Computed values

Crystal & Symmetry & System & Method & Remark & Result & experiment \\
\hline
La2NiSb4Zn & P-4m2, tetragonal & - & PET-OMat-S (machine-learned potential) & - & lowest optical phonon frequency at Γ (imaginary shown as negative) -36.69 cm^-1 & - \\
AsBaCdF & P4/nmm, tetragonal & - & GW (G0W0@PBE) & - & calculated lowest direct bandgap 1.575 eV & - \\
As3GaIn2 & I-4m2, tetragonal & -1.2% biaxial strain in the (001) plane & GGA-PBEsol & - & a-axis lattice constant 4.153 Å; length of lattice vector c 18.11 Å; density 5.573 g/cm³; mean nearest-neighbour distance 2.545 Å; minimum distance from Ga to its nearest neighbors 2.481 Å; longest Ga bond length in the first coordination shell 2.481 Å & - \\
YV8Fe4 & Fmmm & - & GGA-PBE & - & magnetization M 0.00 μB/atom & - \\
Al2B3N4P & Imm2, orthorhombic & - & MACE-MPA-0+D3(BJ) (machine-learned potential) & without LO-TO splitting & maximum zone-center phonon frequency (no LO-TO splitting) 913 cm^-1 & - \\
Cu3F12K4Mn & Cmmm, orthorhombic & - & PBE+U & - & maximum local spin moment 4.520 Bohr magnetons & - \\
BLaNi2O6 & R32, rhombohedral & - & GGA-PBE & - & a-axis lattice constant 4.927 Å; length of lattice vector c 14.78 Å; density 5.822 g/cm³; mean nearest-neighbour distance 1.766 Å & - \\
Al4N5Y & R-3m, rhombohedral & +1% biaxial strain in the (10-10) plane & PET-MAD-S 1.6+D3(BJ) (machine-learned potential) & - & energy difference ΔE with respect to the unstrained lattice 2.858 meV per atom; ⟨σ∥⟩ (tension positive) 4.831 GPa & - \\
Al2GaIn2P5 & R3m, rhombohedral & +2.4% uniaxial strain along [1-100] & GFN1-xTB (tight binding) & - & energy difference ΔE with respect to the unstrained lattice 3.560 meV per atom; uniaxial stress (+ tensile, − compressive) 2.069 GPa & - \\
N2ScTi & Pmmn, orthorhombic & +2% uniaxial strain along [010] & GGA-PBE & - & a-axis lattice constant 3.069 Å; cell parameter along the b axis 4.469 Å; length of lattice vector c 6.176 Å; density 4.737 g/cm³; mean nearest-neighbour distance 2.148 Å; minimum distance from Sc to its nearest neighbors 2.207 Å & - \\
Al2SeS & R3m & at 1.5 GPa & r2SCAN+rVV10 & - & electron effective mass m* 0.47 m_0 & - \\
BAl3As4 & Amm2 & +3% biaxial strain in the (100) plane & GFN1-xTB (tight binding) & - & energy difference ΔE with respect to the unstrained lattice 16.29 meV per atom; ⟨σ∥⟩ (tension positive) 4.289 GPa & - \\
Fe5Ni2Pt3 & P4/mmm, tetragonal & - & GGA-PBEsol & - & average volume per atom 12.4 Å3/atom & - \\
CGeSiSn & Pmn2_1, orthorhombic & -3% uniaxial strain along [100] & SevenNet-l3i5 (machine-learned potential) & - & energy difference ΔE with respect to the unstrained lattice 7.406 meV per atom; uniaxial stress (+ tensile, − compressive) -4.634 GPa & - \\
Al9BaFe2 & P6/mmm, hexagonal & - & GGA-PBE & - & maximum local spin moment 0.000 Bohr magnetons & - \\
BaHfO6Ti2 & P4/mmm, tetragonal & at 16 GPa & revTPSS & - & N(E) within ~0.2 eV of EF 0.427 states/eV per atom & - \\
Zn2PCl & P3m1 & - & PBE+D3 & - & average volume per atom 22.3 Å3/atom & - \\
Ba3O9SnZr2 & P-3m1, trigonal & - & GGA-PBE & - & calculated electronic band gap 3.88 eV & - \\
LiBS2 & P3m1 & -1% uniaxial strain along [0001] & LDA & without LO-TO splitting & maximum zone-center phonon frequency (no LO-TO splitting) 937 cm^-1 & - \\
cubic perovskite O3PbTi & - & - & BLYP & doubtful & electron effective mass m* 0.69 m_0 & - \\
GeSiN2O & P21 & +2.25% biaxial strain in the (100) plane & GGA-PBEsol & - & electron effective mass m* 0.41 m_0 & - \\
Hg6S2Se3Te & P3m1 & +1% biaxial strain in the (0001) plane & Stillinger-Weber (force field) & - & energy difference ΔE with respect to the unstrained lattice 1.422 meV per atom; ⟨σ∥⟩ (tension positive) 0.817 GPa & - \\
O3SnSr & Imma, orthorhombic & +0.75% biaxial strain in the (001) plane & PBE+D3(BJ) & - & average volume per atom 14.0 Å3/atom & unstrained O3SnSr (Pnma): volume 13.07 Å³/atom (diffraction) \\
α-CsI3Pb & Pm-3m, cubic & - & GGA-PBEsol & - & density 4.880 g/cm³; mean nearest-neighbour distance 3.389 Å; a-axis lattice constant 6.260 Å; average Pb-site bond length (6 nearest neighbors) 3.130 Å & a = 6.289 Å (cubic perovskite) \\
Ba2P2Pb & Cmc2_1, orthorhombic & - & GGA-PBEsol & - & E_form -0.77 eV atom⁻¹ & - \\
FeNi3 & R-3m, rhombohedral & -0.5% biaxial strain in the (11-20) plane & GGA-PBEsol & - & magnetization M 1.07 μB/atom & unstrained Fe0.25Ni0.75 (Pm-3m): saturation moment per atom 1.22 μB (single crystal, 300 K, atomically ordered, volume magnetization) \\
B3Ga3N4P2 & P3m1, trigonal & - & LDA & - & N(E) within ~0.4 eV of EF 0.239 states/eV per atom & - \\
CsI2NaO8 & R-3m, rhombohedral & - & GGA-PBEsol & doubtful & orientationally averaged effective hole mass (harmonic average) 4.519 m_0 & - \\
Cd6SSe5 & Cm, monoclinic & - & optB88-vdW & - & E_form -0.65 eV atom⁻¹ & - \\
La2ScAlO6 & R-3 & +1.6% biaxial strain in the (0001) plane, other dimensions held & HSEsol & - & calculated electronic band gap 6.10 eV & - \\
AgAlO3 & Pm-3m, cubic & - & PW91 & - & N(E) within ~0.2 eV of EF 0.240 states/eV per atom & - \\
ordered Ta0.5Nb0.5N & I4_1/amd, tetragonal & - & MACE-MPA-0 (machine-learned potential) & without LO-TO splitting & maximum zone-center phonon frequency (no LO-TO splitting) 451 cm^-1 & - \\